PdRe4Ta2Ti3 (P4/mmm) by r2SCAN -> G 108 GPa, modulus of elasticity in tension 281 GPa
Bi6Au11ReSb12Te6(0001) surface (P-3) by r2SCAN -> surface energy σ 0.51 J/m²
HfBaN2 (Pna21) by r2SCAN -> ε∞ (r2SCAN) 5.62
Y3NiSn2 (Pnma) by r2SCAN -> mass per unit volume 6.11 g/cc, energy relative to the most stable decomposition products 5 meV atom⁻¹, cohesive energy per atom 4.69 eV per atom, DOS at the Fermi level 0.50 per eV per atom
Hg2Ag3Lu (P-62m) by r2SCAN -> magnetic moment per atom 0.00 Bohr magnetons per atom
TiSeS (P63mc) by r²SCAN+rVV10 -> magnetic moment per atom 0.00 Bohr magnetons per atom
MgSrCl4 (I41/a) by r²SCAN+rVV10 -> average volume per atom 25.6 Å³ per atom
CrCo2Ge Heusler alloy(110) surface, slab: large by r2SCAN -> N adsorption energy (r2SCAN) -1.75 eV, O adsorption energy (r2SCAN) -1.30 eV, r2SCAN-calculated ΔΔE_ads(N − O) -0.45 eV
GaMn2CuO6 (C2/c) by r²SCAN+U -> E_f -1.71 eV per atom
fergusonite YNbO4 (C2/c) by r2SCAN -> average volume per atom 12.3 Å³ per atom [lab value: volume = 12.36 Å³/atom (diffraction)]
InNi7Ag23KF48 (P1) by r²SCAN+U -> bulk modulus K 68 GPa
ferberite (iron(II) tungstate) (P2/c) by r2SCAN -> saturation magnetic polarisation Js 0.00 T, energy gain of the FM state over the most stable alternative spin configuration -18 meV per magnetic atom